Calculations on Hf₃ZrIn₃(0001) (P6₃/m) (7.5 Å film) with DFT-PBEsol yield a workfunction of 4.27 eV.
With PET-OMAD-S (machine-learned potential), we obtain for Li3Ag8 (C2/m) a G_VRH of 30.94 GPa, a polycrystalline Young's modulus (Hill) of 81.87 GPa, a maximum zone-centre vibrational frequency of the computational cell of 336.2 cm⁻¹, a Poisson's ratio (Hill) of 0.323, a polycrystalline longitudinal sound velocity of 3.765 km/s and a shear sound speed (polycrystalline) of 1.925 km/s.
Calculations on NaCl-type InAs with TM (remark: doubtful) yield a density of states N(E) averaged over approximately EF ± 0.4 eV of 0.550 states/eV per atom.
With DFT-r2SCAN, we obtain for MgCdZnSe₃(112̄0) (P3m1) (8.3 Å film) a computed Eg of 2.40 eV.
Calculations on K₂MnCl₄Br₂ (I4/mmm) with DFT-HSE06 yield a computed largest energy gap near the Fermi level of 1.227 eV, a computed electronic gap between occupied and empty levels of 1.227 eV and a largest atomic spin magnetic moment of 3.324 μ_B.
With PET-OMat-S (machine-learned potential), we obtain for ZrNiGe (P4/nmm) (remark: without LO-TO splitting) a highest phonon wavenumber at q = 0 (without LO–TO splitting) of 256 cm⁻¹.
Calculations on tetragonal KBH₄ with MACE-MPA-0 (machine-learned potential) yield a mean atomic volume of 12.3 Å³ per atom. Experiment gives KBH4 (P42/nmc) a volume of 12.01 Å³/atom (diffraction).
Calculations on F substituting for O (site 1 of 2) in K2Zn3O4 (C2/c) (1 in 16) with DFT-HSE06 yield a computed largest energy gap near the Fermi level of 2.747 eV and a computed electronic gap between occupied and empty levels of 0.000 eV.
Calculations on the point defect Sb_Sn in SrIn₂SnO₆ (R3) (1 in 4) with DFT-HSE06 yield a computed largest energy gap near the Fermi level of 2.657 eV and a computed electronic gap between occupied and empty levels of 0.000 eV.
With DFT-r2SCAN, we obtain for the neutral point defect Ni_Cu (site 3 of 3) in CoNi₃Cu₄ (Cmm2) (32-atom cell) a mean outward relaxation of the nearest neighbours around the defect of -0.014 Å and a greatest distance moved by any host atom of 0.046 Å.
Calculations on the point defect Al_Co in β-CoGa (1 in 16) with DFT-r2SCAN (remark: doubtful) yield a density of states N(E) averaged over approximately EF ± 0.4 eV of 0.396 states/eV per atom, a spin polarization near the Fermi level of 18.06 %, a net magnetic moment of the simulation cell (spin only) of 6.186 μ_B and a largest atomic spin magnetic moment of 1.131 μ_B.
With DFT-r2SCAN, we obtain for the point defect P_S in ScInS₂ (P6₃/mmc) (1 in 16) (remark: doubtful: the cells may differ in a second way, such as a distortion that only some of them made, so their differences needn't come from the stated change) a computed largest energy gap near the Fermi level of 0.924 eV and a computed electronic gap between occupied and empty levels of 0.000 eV.
With GAM, we obtain for a neutral O vacancy (next to 2 Ir and 4 Li) in Li3IrO4 (P-1) (32-atom cell) a net magnetic moment of the simulation cell (spin only) of 0.000 μ_B and a largest atomic spin magnetic moment of 1.174 μ_B.
Calculations on the point defect B_Si in monoclinic Cu₂SiS₃ (Cc) (1 in 6) with DFT-HSE06 yield a computed largest energy gap near the Fermi level of 2.509 eV and a computed electronic gap between occupied and empty levels of 0.000 eV. In experiments on undoped Cu2SiS3 (Cc), the band gap is 2.56 eV (powder).
Calculations on ordered PtSe₁.₆Te₀.₄ (P3m1) with DFT (LDA) yield a density of states N(E) averaged over approximately EF ± 0.4 eV of 0.343 states/eV per atom.
Calculations on the neutral point defect Vac_Ge (site 11 of 11) in ordered Sn₀.₀₆₂₅Ge₀.₆₈₇₅Si₀.₂₅ (P1) (32-atom cell) with r2SCAN-L yield a density of states N(E) averaged over approximately EF ± 0.4 eV of 0.189 states/eV per atom.
Calculations on ordered CdSe₀.₆Te₀.₄(010) (R3m) (8.8 Å film) with DFT-HSE06 yield a specific surface energy of 0.24 J m⁻².
With SevenNet-0 (machine-learned potential), we obtain for W₂Mo₂Ru₁₀AgIr (Imm2) a G_VRH of 58.99 GPa, a polycrystalline Young's modulus (Hill) of 165.8 GPa, a maximum zone-centre vibrational frequency of the computational cell of 236.9 cm⁻¹, an E_mix (ref. WMoRu₅Ag and WMoRu₅Ir, both Amm2) of -9.449 meV per atom, a Poisson's ratio (Hill) of 0.405 and a polycrystalline longitudinal sound velocity of 5.311 km/s.
Calculations on Cu₄Cd₂Si₂Te₇Se (P1) with DFT (LDA) yield a density of states N(E) averaged over approximately EF ± 0.4 eV of 0.256 states/eV per atom.
Calculations on BiSbIn2O6 (R3) with DFT-HSE06 yield a computed Eg of 4.21 eV.
With DFT-r2SCAN, we obtain for the point defect In_Y in scheelite-type YVO₄ (I4₁/a) (1 in 4) a ΔE_sub of 6.36 eV.
Calculations on the point defect Bi_Ge in Pd₃PtGe₂ (C2/c) (1 in 8) with DFT-HSE06 (remark: doubtful: it includes the strain energy of another functional's geometry) yield a ΔE_sub of 1.35 eV.
Calculations on MgCd₂Zn₂Se₅(112̄0) (R3m) (8.3 Å film) with DFT-HSE06 yield a computed lowest direct bandgap of 2.642 eV.
With MS-B86bl, we obtain for the neutral point defect Al_Ga (site 1 of 3) in Y₂Pd₃Ga₄Al (P4̄m2) (30-atom cell) a density of states N(E) averaged over approximately EF ± 0.4 eV of 0.484 states/eV per atom.
Calculations on the neutral point defect Ga_Ti in TiMo₂GaC₂ (P6₃/mmc) (48-atom cell, from the pure elements) with DFT-HSE06 (remark: doubtful: it includes the strain energy of another functional's geometry) yield an energy of formation of 5.68 eV.
With BEEF-vdW, we obtain for the point defect Ti_Zr in Mg₃ZrCu₄ (R3̄m) (1 in 4) a density of states N(E) averaged over approximately EF ± 0.4 eV of 0.471 states/eV per atom.
Calculations on Li₂CaAg₂P₂(101̄1) (R3̄m) (7.3 Å film) with DFT-HSE06 yield an ionisation energy of 3.65 eV.
With DFT-PBEsol, we obtain for CoSe₂(001) (Fd3̄m) (7.2 Å film) a mean nearest-neighbour distance of 2.261 Å, a film thickness t from the outermost nuclear positions of 4.776 Å and a shortest interatomic contact of 2.202 Å.
Calculations on PtSe₂ (R3̄m) with optB88-vdW (remark: doubtful: it includes the strain energy of another functional's geometry) yield a formation energy of -0.34 eV/atom.
Calculations on the point defect Bi_Te in Cd₃ZnSe₂Te₂ (Amm2) (1 in 8) with DFT-r2SCAN yield a lattice constant a of 4.380 Å, a cell parameter along the b axis of 8.772 Å, a lattice constant c of 12.66 Å, a mean dopant–neighbour distance over the 4 closest atoms of 2.804 Å and a change in average atomic volume of 0.414 %.
With PET-MAD-S 1.6 (machine-learned potential), we obtain for CaZr₅N₆ (C2/m) a lowest Γ-point phonon frequency excluding acoustic modes (imaginary reported as negative) of 143.8 cm⁻¹.
With DFT-r2SCAN, we obtain for a neutral Cs interstitial in CsCaMnCl6 (C2) (27-atom cell, from the pure elements) an energy of formation of -3.42 eV.